Calculated properties

At the HSE06 hybrid DFT level, Mg3Cd2HgTe6 (No. 8) (+1.5% uniaxial deformation along [100]) shows a calculated smallest direct gap of 1.758 eV, an energy relative to the unstrained cell of 0.902 meV/atom and a uniaxial stress, positive in tension of 0.585 GPa. At the r2SCAN meta-GGA level, In4SnSe4 (No. 205) shows a calculated smallest direct gap of 1.310 eV. In the lab, In4SnSe4 (Pa-3) shows a band gap of 1.6 eV (powder, diffuse reflectance UV-visible spectroscopy). According to HSE06 hybrid DFT, Mg3Cu4Sn (No. 139) (in the unit cell of Mg3Cu4Al) has a calculated band gap of 0.00 eV. According to r²SCAN+rVV10+SOC, Ti6NbAl5 (Cmmm) has a volume of 16.2 Å³/atom. At the r2SCAN meta-GGA level, Hf3MoC3N (Amm2) shows a density of states within about 0.2 eV of the Fermi level of 0.333 states/eV per atom. At the r²SCAN+D3(BJ) level, TiNb3S4Se4 (No. 156) (at 4.5 GPa) (remark: doubtful) shows a net moment of 0.20 μB/atom. At the PET-OMAD-S+D3(BJ) (machine-learned potential) level, CClAs (I4mm) (at 1.5 GPa) shows a volume of 26.3 Å³/atom. According to PBEsol+SOC, Rb4IrS4 (No. 12) (in the unit cell of Cs4IrS4) has a net moment of 0.31 μB/atom.